| Formula | Space group | System | Theory | Computed bandgap energy [eV] | experiment |
|---|---|---|---|---|---|
| Rb3K3Hg3Te2Se | Imm2 | at 1 GPa | r2SCAN+SOC | 1.94 | - |
| In2LaN5Sc2 | Imm2, #44 | constrained to the YSc2In2N5 lattice | HSE | 1.71 | - |
| BaNb2O6Pb | Fm-3m, #225 | 7.5 GPa | HSE | 0.00 | - |
| Rb2S4SnSr | I-42m, #121 | constrained to the K2SrSnS4 lattice | HSEsol | 3.37 | - |
| ZrSn2S4Se2 | P3m1 | -3% uniaxial strain along [11-20] | DD-RSH-CAM | 1.16 | - |
| clausthalite (PbSe) | - | - | GW (G0W0@HSE06) | 0.94 | band gap = 0.28 eV (cubic) |
| S3Ti | Cmcm, #63 | under biaxial strain of -1.5% in the (010) plane | rVV10 | 0.21 | unstrained S3Ti (P21/m): band gap = 1.3 eV |
| Cl4HgPbTl2 | C2/m, #12 | under biaxial strain of -3% in the (100) plane | GGA-PBEsol | 1.48 | - |
| BGa2N2P | Imm2, #44 | [001] axis strained uniaxially by -1% | HSEsol | 2.18 | - |
| IrLiSnZr | F-43m, #216 | - | HSE | 2.19 | - |
| AsGa2In2N3 | P3m1, #156 | - | HSE | 0.00 | - |
| AlGaV2O8 | Cm | - | HSE12 | 4.46 | - |
| As2CaSi | I-42d, #122 | - | DFT-LDA | 0.58 | - |
| NTa | I41md, #109 | under biaxial strain of +2.4% in the (001) plane, other dimensions fixed | HSEsol | 1.04 | unstrained NTa (ε, hexagonal B35): band gap = 0 eV (a metal, no gap) |
| BiK3O9Ta2 | P-3m1, #164 | under biaxial strain of +2.25% in the (0001) plane, other dimensions fixed | HISS | 3.63 | - |
| GaNbPt | F-43m, #216 | - | SCAN | 0.83 | - |
| kesterite-type Cu2Se4SnZn | - | sheared by +4.5% between the [110] and [001] axes | HSE | 0.83 | unstrained Cu2Se4SnZn (tetragonal (kesterite or stannite), I-4): band gap = 0.93 eV (300 K, spectroscopic ellipsometry) |
| BiBrCa4ClP | P2/m, #10 | - | r²SCAN | 1.04 | - |
| MoNi3 | R-3m | - | GGA-PBEsol | 0.00 | - |
| Ag2CaCl6Sn | R3, #146 | - | PBE0 | 5.08 | - |
| CaZn2P2 | P-3m1 | +4.5% uniaxial strain along [11-20], other dimensions held | r²SCAN | 0.74 | - |
| LaMoN3 | Pmc21, #26 | - | r2SCAN+SOC | 0.94 | - |
| AlCu | Pmmn, #59 | constrained to the AgAl lattice | GGA-PBEsol | 0.00 | unstrained AlCu (C2/m): band gap = 0 eV (metallic, no gap) |
| MoTe6Ti2 | C2/m, #12 | - | PBEsol+DMFT | 0.00 | - |
| BiSb3Te6 | Cm | - | HSE06+D3(BJ) | 0.47 | BiSb3Te6 (alloy, R-3m): band gap = 0.17 eV (FTIR absorption edge) |
| Sb3GaP4 | P3m1 | - | HSE | 0.70 | - |
| MgTe | Fm-3m | - | GGA-PBEsol | 0.44 | MgTe (F-43m): band gap = 3.6 eV |
| Y2Cu2GeSn | P-6m2 | - | r²SCAN | 0.00 | - |
| LiPtSnY | F-43m, #216 | - | AM05 | 0.77 | - |
| Al3PSb2 | P3m1, #156 | [0001] axis strained uniaxially by -1.6% | HSE | 0.92 | - |
| GaPd2Sr | R-3m, #166 | - | r²SCAN | 0.00 | - |
| AlIn3O8Sn | Cm, #8 | - | r²SCAN | 2.12 | - |